Calculated properties

In the lab, Ca2CrSbO6 (P21/c) shows a saturation moment per atom of 0.235 μB (polycrystal, 2 K, magnetization). We ran GGA-PBEsol on Ca2CrSbO6 (C2/m) (120° spin spiral) and found that its magnetization M is 0.00 μB/atom.
We ran MS0 on Ti2IrGe2 (P4/mbm) and found that its average DOS within approximately ±0.2 eV of the Fermi level is 0.517 states/eV per atom.
We ran SevenNet-l3i5 (machine-learned potential) on Fe5PdPt6 (Immm) and found that its lowest zone-centre optic mode frequency (negative when imaginary) is 43.33 cm-1.
When CrFe5Pd2 (I4/mmm) is calculated with GGA-PBEsol (remark: doubtful), the lowest zone-centre optic mode frequency (negative when imaginary) is 121.9 cm-1.
We ran GGA-PBEsol on LaYbSe2S (Cmc21) and found that its electron effective mass m* is 0.54 mₑ.
We ran r²SCAN on ZrTi4Co (P4/mmm) and found that its heat of formation is -0.10 eV/atom.
We ran SevenNet-l3i5 (machine-learned potential) on FeGe4S2Te3 (Cm) and found that its lowest zone-centre optic mode frequency (negative when imaginary) is 25.35 cm-1.
When 27H-SiC (+1% biaxial (0001) strain at constant perpendicular cell length) is calculated with HSE (remark: doubtful: two programs disagree under PBEsol), the energy relative to the unstrained structure is 4.034 meV per atom.
We ran vdW-DF2 on Li2SiSe2S (Cmc21) and found that its heat of formation is -1.02 eV/atom.
We ran vdW-DF2 on Hf5Se4 (I4/m) and found that its heat of formation is -0.77 eV/atom.
We ran LAK on ZrW2NbC4 (C2/m) and found that its calculated electronic band gap is 0.00 eV.
We ran GGA-PBEsol on Cs4Li3AgTi2Te8 (C2) (+2% biaxial strain in the (001) plane) and found that its electron effective mass m* is 1.86 mₑ.
When LiLa2RuO6 (C2/m) is calculated with PBEsol+DMFT, the maximum long-time d-shell magnetic moment in the paramagnetic phase is 2.305 μ_B and the instantaneous d-shell moment (maximum over sites) is 2.629 μ_B.
We ran r²SCAN on MnGaSbS (R3m) (remark: not the ground state) and found that its heat of formation is -0.55 eV/atom.
We ran r2SCAN+rVV10 on PtTaNbTe6 (Cm) (under biaxial strain of +1.5% in the (001) plane) and found that its maximum first-shell Te–neighbour separation r_max is 2.948 Å and its out-of-plane strain normal to (001) is -0.463 %.
When Ga2S3 (Cc) is measured, the volume is 21.34 Å³/atom (294 K, diffraction). We ran SevenNet-0 (machine-learned potential) on Ga2S3 (Cm) and found that its atomic volume is 25.0 A^3/atom.
We ran r²SCAN on V2IrRh (Cmmm) ([100]–[001] shear strain: +1.8%) and found that its mean NN distance is 2.474 Å, its d_min(Ir–first shell) is 2.613 Å and its maximum first-shell Ir–neighbour separation r_max is 2.916 Å.
When CaLu3Se4 (Cmmm) is calculated with SevenNet-0 (machine-learned potential) (remark: without LO-TO splitting), the highest Γ-point phonon frequency is 206 cm-1.
We ran r2SCAN+rVV10 on W2VSnS8 (Imm2) (under biaxial strain of -1.5% in the (010) plane) and found that its magnetization M is 0.11 μB/atom.
When Fe6PtPd (Cm) is calculated with HSE, the average DOS within approximately ±0.4 eV of the Fermi level is 0.346 states/eV per atom, the spin polarisation of the electronic states near the Fermi level is -54.30 % and the highest spin moment of any atom is 3.235 μ_B.
We ran r²SCAN on Au6ZnGa (Cmmm) and found that its average DOS within approximately ±0.2 eV of the Fermi level is 0.277 states/eV per atom.
When C8O4Te2 (Pnnm) is calculated with vdW-DF-cx, the calculated electronic band gap is 0.85 eV.
We ran optB88-vdW on Nb3GaN (Cmcm) (remark: doubtful: it includes the strain energy of another functional's geometry) and found that its heat of formation is -0.76 eV/atom.
We ran HSE on La3Au3Bi4 (I-43d) and found that its calculated smallest direct gap is 0.782 eV.
We ran TASK on half-Heusler ThRhSb and found that its calculated electronic band gap is 1.03 eV.
When LaLuNi4Ga2 (P-6m2) is calculated with PET-OMat-S (machine-learned potential), the heat of formation is -0.54 eV/atom.
We ran TASK on Mo5Cr3 (Cmmm) and found that its average DOS within approximately ±0.2 eV of the Fermi level is 0.558 states/eV per atom.
We ran GGA-PBEsol on NiTa2Se6 (C2/m) and found that its average DOS within approximately ±0.2 eV of the Fermi level is 0.218 states/eV per atom.
We ran HSE on BaNiF6 (R-3m) (+4.5% biaxial (0001) strain at constant perpendicular cell length) and found that its calculated smallest direct gap is 4.052 eV, its hole conductivity effective mass (directional harmonic mean) is 4.300 mₑ, its energy relative to the unstrained structure is 12.66 meV per atom and its ⟨σ_∥⟩ (tension positive) is 3.167 GPa.
When SnGe5SeTe5 (Cm) (under uniaxial strain of -1.5% in the [001] direction) is calculated with GGA-PBEsol, the energy relative to the unstrained structure is 1.348 meV per atom and the applied uniaxial stress (σ > 0 for tension) is -1.054 GPa.
We ran PBEsol+DMFT on VAu4 (C2/m) (-2.4% biaxial (001) strain at constant perpendicular cell length) and found that its maximum long-time d-shell magnetic moment in the paramagnetic phase is 2.402 μ_B and its instantaneous d-shell moment (maximum over sites) is 2.858 μ_B.
We ran PET-OMat-S (machine-learned potential) on NiCu10Al3 (P3m1) and found that its heat of formation is -0.03 eV/atom.